{"compound": "θ-tantalum mononitride", "method": "DFT-PBEsol", "mean atomic volume [Å³/atom]": 10.6, "experimental value": "volume = 10.78 Å³/atom (diffraction)"}
{"compound": "PdNiAs", "space_group": "No. 189", "system": "+3.6% strain applied along the [11-20] axis", "method": "AM05", "mean density of states in a window of roughly ±0.2 eV centred on E_F [states/eV per atom]": 0.645, "energy difference ΔE with respect to the unstrained lattice [meV per atom]": 5.071, "applied uniaxial stress (σ > 0 for tension) [GPa]": 3.377}
{"compound": "TiSi (titanium monosilicide)", "space_group": "No. 65", "system": "+1.5% (010) biaxial strain", "method": "DFT-PBEsol", "mean atomic volume [Å³/atom]": 14.3}
{"compound": "InBP2", "space_group": "No. 115", "system": "+2% (001) biaxial strain", "method": "SevenNet-0 (machine-learned potential)", "frequency of the lowest Γ-point optical mode (negative values denote imaginary frequencies) [cm^-1]": 137.1}